Simulation summary

Task: estimate the DFT (PBE) result for barium titanium tin oxide (Ba$_{2}$TiSnO$_{6}$) (space group P4/mmm, tetragonal).
Answer: energy of formation -2.6 eV per atom

Task: estimate the DFT (PBEsol) result for yttrium lutetium oxide (YLuO$_{3}$) (space group R32, rhombohedral) (remark: doubtful: it includes the strain energy of another functional's geometry).
Answer: energy of formation -3.6 eV per atom

Q: What does PBE+D3 give for cubic Rb$_{3}$Bi?
A: The energy of formation is -0.3 eV per atom.

Task: estimate the LAK result for a sheet of AlIn4GaSe6 (remark: doubtful: it includes the strain energy of another functional's geometry).
Answer: energy of formation -0.7 eV per atom

Q: What does DFT (PBE) give for Ti2WNbO8 (space group Pm) (remark: doubtful: it includes the strain energy of another functional's geometry)?
A: The energy of formation is -2.6 eV per atom.

Task: estimate the PET-OMat-S (machine-learned potential) result for a sheet of RhAsI (space group P3m1) (1 layer) (remark: doubtful: it includes the strain energy of another functional's geometry).
Answer: energy of formation -0.2 eV per atom

Task: estimate the SevenNet-0+D3(BJ) (machine-learned potential) result for lanthanum yttrium zirconium oxide (LaYZr$_{2}$O$_{7}$) (space group Imma, orthorhombic).
Answer: energy of formation -3.5 eV per atom

Q: What does r2SCAN meta-GGA give for Ge1 Si1 Ti1 (space group C2/c, monoclinic)?
A: The energy of formation is -0.4 eV per atom.

Q: What does SevenNet-l3i5+D3(BJ) (machine-learned potential) give for magnesium lead oxide (Mg$_{3}$PbO$_{4}$) (space group I4mm, tetragonal)?
A: The energy of formation is -2.0 eV per atom.

Q: What does PBE+D4 give for Al4 B1 Sb5 (space group Imm2, orthorhombic) (remark: doubtful: it includes the strain energy of another functional's geometry)?
A: The energy of formation is 0.1 eV per atom.

Q: What does DFT-LDA give for O4 Si1 Sn1 (space group P2$_{1}$2$_{1}$2, orthorhombic) (remark: doubtful: it includes the strain energy of another functional's geometry)?
A: The energy of formation is -2.4 eV per atom.

Task: estimate the DFT-LDA result for In2SeS (space group Pm) (remark: doubtful: it includes the strain energy of another functional's geometry).
Answer: energy of formation -0.5 eV per atom

Task: estimate the PET-OMat-S (machine-learned potential) result for a two-dimensional (2D) nanosheet of Bi1 Cl1 Te1 (space group P6$_{3}$mc, hexagonal) (1 layer) (remark: doubtful: it includes the strain energy of another functional's geometry).
Answer: energy of formation -0.7 eV per atom

Q: What does r2SCAN meta-GGA give for hafnium zirconium titanium oxide (HfZrTi$_{2}$O$_{8}$) (space group P2, monoclinic) (remark: doubtful: it includes the strain energy of another functional's geometry)?
A: The energy of formation is -3.6 eV per atom.

Q: What does DFT (PBEsol) give for Ge3 Si2 Sn1 (space group I$\bar{4}$m2, tetragonal) (remark: doubtful: it includes the strain energy of another functional's geometry)?
A: The energy of formation is 0.1 eV per atom.

Task: estimate the MACE-MPA-0 (machine-learned potential) result for C1 O1 Zr6 (space group P312, trigonal).
Answer: energy of formation -0.9 eV per atom

Task: estimate the DFT-LDA result for trirutile-type MgTa$_{2}$O$_{6}$ (remark: doubtful: it includes the strain energy of another functional's geometry).
Answer: energy of formation -3.3 eV per atom

Task: estimate the vdW-DF2 result for orthorhombic NiSi (space group Pnma, orthorhombic) (remark: doubtful: it includes the strain energy of another functional's geometry).
Answer: energy of formation -0.1 eV per atom
In the lab, NiSi (Pnma) shows a formation enthalpy of -85.3 kJ/mol (298 K).

Q: What does DFT (PBE) give for C1 Cr2 N1 Nb2 (space group P4mm, tetragonal) (remark: doubtful: it includes the strain energy of another functional's geometry)?
A: The energy of formation is -0.5 eV per atom.

Q: What does revPBE give for SnPbAl4O8 (space group Pm) (remark: doubtful: it includes the strain energy of another functional's geometry)?
A: The energy of formation is -2.4 eV per atom.

Q: What does PET-OMAD-S (machine-learned potential) give for a two-dimensional (2D) nanosheet of platinum sulfide (PtS$_{2}$) (space group P$\bar{3}$m1, trigonal) (1 layer) (remark: doubtful: it includes the strain energy of another functional's geometry)?
A: The energy of formation is -0.4 eV per atom.

Task: estimate the MS2 result for Al1 Br5 Cl1 Sc1 (space group P1, triclinic) (remark: doubtful: it includes the strain energy of another functional's geometry).
Answer: energy of formation -1.5 eV per atom

Q: What does DFT (PBE) give for scheelite-type PbWO4 (space group I41/a)?
A: The energy of formation is -1.9 eV per atom.
Measurements on PbWO4 (I41/a) find a formation enthalpy of -1122 kJ/mol (298 K).

Q: What does DFT (PBEsol) give for hafnium titanium oxide (HfTiO$_{4}$) (space group P2/c, monoclinic) (remark: doubtful: it includes the strain energy of another functional's geometry)?
A: The energy of formation is -3.3 eV per atom.
Experiment gives HfTiO4 (orthorhombic alpha-PbO2 type, disordered, Pbcn) a formation enthalpy of -2034 kJ/mol (powder, 298 K, oxide-melt solution calorimetry with tabulated oxide enthalpies).

Task: estimate the SevenNet-l3i5 (machine-learned potential) result for the Ta-Nb compound TaNb (space group Pm$\bar{3}$m, cubic).
Answer: energy of formation 0.0 eV per atom

Task: estimate the DFT (PBEsol) result for B1 Ni1 Pb1 Si1 Ti5 (space group Pm, monoclinic).
Answer: energy of formation -0.4 eV per atom

Q: What does r2SCAN meta-GGA give for As4 In5 P1 (space group I$\bar{4}$m2, tetragonal)?
A: The energy of formation is -0.4 eV per atom.

Task: estimate the r2SCAN meta-GGA result for the Ir-Sn compound IrSn$_{2}$ (space group Fm$\bar{3}$m, cubic) (remark: doubtful: it includes the strain energy of another functional's geometry).
Answer: energy of formation -0.3 eV per atom

Task: estimate the PET-OMat-S (machine-learned potential) result for As1 In1 S4 (space group P2/m, monoclinic) (remark: doubtful: it includes the strain energy of another functional's geometry).
Answer: energy of formation 0.0 eV per atom

Q: What does SevenNet-0 (machine-learned potential) give for MgZnF4 (space group P-421m)?
A: The energy of formation is -2.9 eV per atom.

Q: What does WC give for vanadium tungsten silicide (VW$_{2}$Si$_{6}$) (space group Immm, orthorhombic) (remark: doubtful: it includes the strain energy of another functional's geometry)?
A: The energy of formation is -0.4 eV per atom.

Q: What does PW91 give for hafnium zirconium oxide (HfZrO$_{4}$) (space group P2$_{1}$/m, monoclinic) (remark: doubtful: it includes the strain energy of another functional's geometry)?
A: The energy of formation is -3.6 eV per atom.